DFT results

| Formula | Symmetry | System | lab value | Functional | Remark | Result |
|---|---|---|---|---|---|---|
| Al$_4$P$_2$AsSb | P3m1 | - | - | PBEsol+D3 | - | calculated band gap 0.35 eV |
| kesterite copper zinc tin sulfide | - | - | volume = 20.02 Å³/atom (293 K, diffraction) | HSE06 | - | volume 20.2 Å³/atom |
| ruthenium germanide (Ru$_3$Ge$_2$) | P-3m1 | - | - | HSE06 | - | density of states within about 0.2 eV of the Fermi level 0.911 states/eV per atom |
| copper niobium oxide (Cu$_3$Nb$_2$O$_8$) | P-1 | - | - | vdW-DF-cx | not the ground state; doubtful: it includes the strain energy of another functional's geometry | formation energy -1.86 eV/atom |
| Cu$_2$CdGeS$_2$Te$_2$ | Fmm2 | - | - | HISS | doubtful | mean electron effective mass 0.16 m_e |
| TaV$_2$Mo$_3$ intermetallic | Cmmm | - | - | r2SCAN | - | volume 15.1 Å³/atom |
| hafnium lead silicide (Hf$_{10}$PbSi) | C2/m | - | - | HSE12s | - | volume 21.8 Å³/atom |
| SrMgIrGa intermetallic | R3m | at the lattice parameters of SrMgNiGa | - | rVV10 | - | density of states within about 0.2 eV of the Fermi level 0.550 states/eV per atom |
| barium technetium hydride (Ba$_2$TcH$_7$) | Cm | - | - | HSE06 | - | lowest optical phonon at the zone centre (negative if imaginary) 45.99 cm⁻¹ |
| In$_4$GaP$_4$As | I-4m2 | - | - | r2SCAN | - | volume 25.1 Å³/atom |
| Ag2CdGeSe2Te2 | C2 | +1% uniaxial strain along [010] | - | r2SCAN | - | lowest optical phonon at the zone centre (negative if imaginary) 27.80 cm⁻¹ |
| Nb$_5$Mo$_3$ intermetallic | P4/mmm | - | - | PET-OMat-S (machine-learned potential) | - | shear modulus (Hill average) 45.54 GPa; Young's modulus (Hill average) 126.9 GPa; elastic constant C11 313.1 GPa; elastic constant C12 143.5 GPa; elastic constant C13 142.2 GPa; elastic constant C33 300.8 GPa |
| LaH2I | P-3m1 | +5.4% shear strain between [11-20] and [0001] | - | DD-r²SCANH | - | calculated band gap 3.67 eV |
| indium aluminum sulfide (InAl$_3$S$_4$) | P6$_3$mc | - | - | rVV10 | - | volume 23.4 Å³/atom |
| molybdic oxide-II | P2$_1$/m | -1.5% uniaxial deformation along [001] | - | r²SCAN+rVV10 | - | energy relative to the unstrained cell 0.353 meV/atom; uniaxial stress, positive in tension -0.665 GPa |
| CaLa2Ir | R3m | at 4 GPa | - | r2SCAN | - | change in volume -13.28 % |